When BaTiO3 in Pmm2 (under +0.8% of biaxial strain in the (100) plane) is calculated with hybrid DFT (HSE06), the calculated max. energy gap near E<sub>F</sub> is 3.329 eV and the calculated gap between the highest occupied and lowest unoccupied levels is 3.329 eV. In experiments on unstrained BaTiO3 (P4mm), the band gap is 3.2 eV.
We ran DFT (PBE) on Ga2AlAs3 in Cm (under -1% of biaxial strain in the (001) plane) and found that its calculated max. energy gap near E<sub>F</sub> is 1.093 eV and its calculated gap between the highest occupied and lowest unoccupied levels is 1.093 eV.
We ran DFT (PBE) on P<sub>N</sub> (site 6 of 6) in InAlN<sub>2</sub> in Cm (on 1 of 18 sublattice sites) and found that its calculated max. energy gap near E<sub>F</sub> is 0.636 eV and its calculated gap between the highest occupied and lowest unoccupied levels is 0.636 eV. As measured, Al0.5In0.5N (alloy, wurtzite, P63mc) has an optical gap of 2.56 eV (film, sputtered on sapphire, degenerate n-type 10^20-10^21 cm-3, Burstein-Moss shifted).
When Sc<sub>Ga</sub><sup>×</sup> in Sc<sub>2</sub>GaAlN<sub>4</sub> in R3m (32-atom simulation cell) is calculated with r²SCAN+rVV10, the calculated max. energy gap near E<sub>F</sub> is 1.046 eV and the calculated gap between the highest occupied and lowest unoccupied levels is 1.046 eV.
When V<sub>Sb</sub><sup>×</sup> (next to 1 Al and 3 Ga) in GaAlSb<sub>2</sub> in R3m (28-atom simulation cell) is calculated with DFT (r2SCAN), the calculated max. energy gap near E<sub>F</sub> is 0.527 eV and the calculated gap between the highest occupied and lowest unoccupied levels is 0.000 eV.
When Te<sub>Br</sub> in a sheet of NiBr<sub>2</sub> (on 1 of 24 sublattice sites) is calculated with DFT (LDA) (remark: doubtful), the calculated max. energy gap near E<sub>F</sub> is 0.521 eV.
We ran r²SCAN+D3(BJ) on P<sub>Se</sub> (7-fold site) in Na<sub>6</sub>ZnSe<sub>4</sub> in P6<sub>3</sub>mc (on 1 of 16 sublattice sites) and found that its calculated max. energy gap near E<sub>F</sub> is 1.807 eV and its calculated gap between the highest occupied and lowest unoccupied levels is 0.000 eV. Measurements on undoped Na6ZnSe4 (P63mc) find a band gap of 3.0 eV (powder, diffuse reflectance).
When a neutral H interstitial in fluorite-type SrCl2 in Fm-3m (24-atom cell) is calculated with DFT (r2SCAN), the calculated max. energy gap near E<sub>F</sub> is 3.743 eV and the calculated gap between the highest occupied and lowest unoccupied levels is 3.743 eV. Experimentally, undoped SrCl2 (Fm-3m) has a band gap of 7.5 eV.
We ran DFT (r2SCAN) on V<sub>Cr</sub><sup>×</sup> (4-fold site) in Cr<sub>2</sub>F<sub>5</sub> in C2/c (28-atom simulation cell) (remark: doubtful) and found that its calculated max. energy gap near E<sub>F</sub> is 0.327 eV and its calculated gap between the highest occupied and lowest unoccupied levels is 0.230 eV.
We ran HSE06@PBE on V<sub>Te</sub><sup>×</sup> (next to 3 Cd and 1 Zn) in CdZnTe<sub>2</sub> in R3m (28-atom simulation cell) and found that its calculated max. energy gap near E<sub>F</sub> is 1.957 eV and its calculated gap between the highest occupied and lowest unoccupied levels is 1.957 eV.
When NaInO<sub>2</sub> in R-3m is calculated with HSE06@PBE, the calculated max. energy gap near E<sub>F</sub> is 3.489 eV and the calculated gap between the highest occupied and lowest unoccupied levels is 3.489 eV. Experimentally, it has a band gap of 3.9 eV (powder).
We ran MS2 on S<sub>i</sub><sup>×</sup> in HfZr<sub>2</sub>SnS<sub>8</sub> in C2/m (24-atom simulation cell) and found that its calculated max. energy gap near E<sub>F</sub> is 0.633 eV and its calculated gap between the highest occupied and lowest unoccupied levels is 0.633 eV.
We ran DFT (r2SCAN) on Nb<sub>i</sub><sup>×</sup> in LaYNb<sub>2</sub>O<sub>8</sub> in C2 (24-atom simulation cell) and found that its calculated max. energy gap near E<sub>F</sub> is 2.520 eV and its calculated gap between the highest occupied and lowest unoccupied levels is 0.488 eV.
When Hf<sub>3</sub>ZrO<sub>8</sub> in P-42m is calculated with MS2, the calculated max. energy gap near E<sub>F</sub> is 4.684 eV and the calculated gap between the highest occupied and lowest unoccupied levels is 4.684 eV.
When Ge<sub>Bi</sub> in LaBiO<sub>3</sub> in R3c (on 1 of 6 sublattice sites) is calculated with DFT (PBEsol), the calculated max. energy gap near E<sub>F</sub> is 1.587 eV and the calculated gap between the highest occupied and lowest unoccupied levels is 0.342 eV.
We ran PBE0 on Ti<sub>i</sub><sup>×</sup> in Hf<sub>2</sub>ZrTiO<sub>8</sub> in Pm (24-atom simulation cell) and found that its calculated max. energy gap near E<sub>F</sub> is 3.584 eV and its calculated gap between the highest occupied and lowest unoccupied levels is 1.691 eV.
When Cl<sub>S</sub> (site 4 of 5) in W<sub>2</sub>Mo<sub>2</sub>S<sub>5</sub>Se<sub>3</sub> in P3m1 (on 1 of 15 sublattice sites) is calculated with PBE+D3(BJ), the calculated max. energy gap near E<sub>F</sub> is 0.539 eV and the calculated gap between the highest occupied and lowest unoccupied levels is 0.000 eV.
When Al<sub>7</sub>P<sub>2</sub>As<sub>2</sub>Sb<sub>3</sub> in R3m is calculated with PBEsol+D3, the calculated max. energy gap near E<sub>F</sub> is 0.254 eV and the calculated gap between the highest occupied and lowest unoccupied levels is 0.254 eV.
When Al<sub>6</sub>P<sub>3</sub>As<sub>2</sub>Sb in P3m1 is calculated with DFT (PBEsol), the calculated max. energy gap near E<sub>F</sub> is 0.321 eV and the calculated gap between the highest occupied and lowest unoccupied levels is 0.321 eV.
We ran mBJ on hexagonal Na<sub>3</sub>Sb and found that its calculated max. energy gap near E<sub>F</sub> is 1.636 eV and its calculated gap between the highest occupied and lowest unoccupied levels is 1.636 eV. In experiments on it, the band gap is 1.1 eV (α).
We ran HSE06@PBE on CdI2-type MgCl<sub>2</sub> and found that its calculated max. energy gap near E<sub>F</sub> is 6.916 eV and its calculated gap between the highest occupied and lowest unoccupied levels is 6.916 eV. As measured, MgCl2 (R-3m) has a band gap of 9.2 eV.
We ran DFT (PBE) on Ge<sub>2</sub>Si<sub>3</sub> in P-1 and found that its calculated max. energy gap near E<sub>F</sub> is 0.512 eV and its calculated gap between the highest occupied and lowest unoccupied levels is 0.512 eV.
When As<sub>S</sub> in WS<sub>2</sub> in P6<sub>3</sub>/mmc (with 25% arsenic) is calculated with PBE+D3(BJ) (remark: doubtful), the calculated max. energy gap near E<sub>F</sub> is 0.398 eV. Experiment gives WS2 (P63/mmc) a band gap of 1.3 eV (single crystal, p-type).
When wurtzite BP is calculated with DFT (PBE), the calculated max. energy gap near E<sub>F</sub> is 1.063 eV and the calculated gap between the highest occupied and lowest unoccupied levels is 1.063 eV. Experimentally, BP (F-43m) has a band gap of 2.0 eV (300 K).
We ran HSE06@PBE on a neutral Sn vacancy in HfSnO4 in Cmmm (under -0.75% of biaxial strain in the (001) plane ({001} on the underlying tetragonal axes), 24-atom cell) and found that its calculated max. energy gap near E<sub>F</sub> is 4.632 eV and its calculated gap between the highest occupied and lowest unoccupied levels is 4.632 eV.
We ran hybrid DFT (HSE06) on Se substituting for Te in wurtzite MgTe in P63mc (1 in 18) and found that its calculated max. energy gap near E<sub>F</sub> is 3.256 eV and its calculated gap between the highest occupied and lowest unoccupied levels is 3.256 eV. As measured, undoped MgTe (β, wurtzite, P63mc) has a band gap of 3.49 eV (direct).
When Mn substituting for Si in Ge4Si in I-4m2 (1 in 6) is calculated with hybrid DFT (HSE06) (remark: doubtful: the moment doesn't fit the electron count, so bands are partly filled on this k-mesh), the calculated max. energy gap near E<sub>F</sub> is 0.234 eV, the calculated gap between the highest occupied and lowest unoccupied levels is 0.000 eV, the total magnetic moment per cell is 3.19 μB and the largest on-site spin moment is 3.923 μB. As measured, undoped Ge0.8Si0.2 (diamond, random alloy, Fd-3m) has a band gap of 0.85 eV (300 K).
When Si<sub>Ga</sub> (site 1 of 4) in Ga<sub>4</sub>Al<sub>3</sub>P<sub>7</sub> in R3m (with 25% silicon) is calculated with DFT (PBE), the calculated max. energy gap near E<sub>F</sub> is 0.268 eV and the calculated gap between the highest occupied and lowest unoccupied levels is 0.000 eV.
We ran DFT (LDA) on Cl substituting for S in 1T-HfS2 in P-3m1 (under -3% of biaxial strain in the (0001) plane, 1 in 18) and found that its calculated max. energy gap near E<sub>F</sub> is 0.596 eV and its calculated gap between the highest occupied and lowest unoccupied levels is 0.000 eV. When undoped HfS2 (P-3m1) is measured, the band gap is 1.96 eV.
We ran r²SCANh on wurtzite AgBr in P6<sub>3</sub>mc and found that its calculated max. energy gap near E<sub>F</sub> is 2.284 eV and its calculated gap between the highest occupied and lowest unoccupied levels is 2.284 eV. When AgBr (Fm-3m) is measured, the band gap is 2.71 eV (indirect).
When SnSi5N8 in Pm is calculated with DFT (r2SCAN), the calculated max. energy gap near E<sub>F</sub> is 3.557 eV and the calculated gap between the highest occupied and lowest unoccupied levels is 3.557 eV.
We ran vdW-DF on β-Si3N4 in P63/m and found that its calculated max. energy gap near E<sub>F</sub> is 4.417 eV and its calculated gap between the highest occupied and lowest unoccupied levels is 4.417 eV. When Si3N4 (amorphous) is measured, the band gap is 5.0 eV (stoichiometric).